r²SCAN gives trigonal ZnCdSSe [P3m1] a lowest q = 0 optical phonon frequency ν_opt (minus sign if imaginary) of 25.00 cm⁻¹, an average high-frequency dielectric constant of 5.909 and an orientationally averaged refractive index in the long-wavelength limit of 2.431.
r²SCAN predicts that Pb2GeSn [P3m1] (remark: without LO-TO splitting) has a highest optical phonon frequency at Γ of 176 cm⁻¹.
r²SCAN predicts that B2 AlPt has a calculated band gap of 0.0 eV. In experiments on AlPt (cubic chiral B20 (FeSi type), P213), the band gap is 0 eV (metallic, no gap).
DFT-LDA predicts that RhF3 [R-3c] has an E_f of -1.7 eV/atom. In the lab, it shows a formation enthalpy of -143.6 kcal/mol (298 K).
r²SCAN predicts that tetragonal Mo2Ta [P4/nmm] has a room-temperature resistivity of 5 μΩ cm.
r²SCAN+SOC predicts that rhombohedral InGeTe2 [R-3m] (+1% uniaxial strain along [1-100], other dimensions held) has a density of states N(E) averaged over approximately EF ± 0.2 eV of 0.394 states/eV per atom, an average Fermi velocity of 7.539 10⁵ m/s, a strain energy of 0.680 meV per atom and a uniaxial tensile stress (negative in compression) of 0.743 GPa.
DFT-LDA gives orthorhombic Al3PAs2 [Cmc2_1] (remark: doubtful: it includes the strain energy of another functional's geometry) an E_f of -0.5 eV/atom.
GGA-PBEsol predicts that tetragonal AlN [P4_2/mnm] has a bulk modulus B of 190 GPa. Experimentally, AlN (P63mc) has a bulk modulus of 200 GPa (polycrystal, ultrasonic).